First-principles data

mBEEF run on orthorhombic V3Ru [Cmcm, No. 63] finished: cell volume per atom = 13.1 Å³ per atom
HSE06 run on monoclinic CuInSSe [Cc, No. 9] finished: calculated band-gap energy = 1.07 eV [measured: CuInSSe (alloy, I-42d): band gap 1.2 eV]
PBEsol run on hexagonal HfPdZn4 [P6/mmm, No. 191] finished: formation energy per atom = -0.33 eV atom⁻¹
LAK run on monoclinic CoAlSi [P21/m, No. 11] finished: electronic density of states near the Fermi level (within about 0.2 eV) = 0.443 states/eV per atom
HSE06 run on trigonal NbGaN2 [P3m1, No. 156] finished: second-order elastic constant C44 = 17.59 GPa
HSE03 run on tetragonal Sc2O [P4/nmm, No. 129] finished: calculated band-gap energy = 0.00 eV
PBEsol run on monoclinic ZrWSn2S8 [C2/m, No. 12] finished: electronic density of states near the Fermi level (within about 0.4 eV) = 0.381 states/eV per atom, Voigt–Reuss–Hill shear modulus = 22.45 GPa, modulus of elasticity (Hill average) = 55.03 GPa, ν_VRH = 0.226, aggregate compressional wave velocity VP = 3.681 km/s, polycrystalline shear wave velocity = 2.192 km/s
rSCAN run on WHf3Te8 [P-6m2] finished: electronic density of states near the Fermi level (within about 0.4 eV) = 0.270 states/eV per atom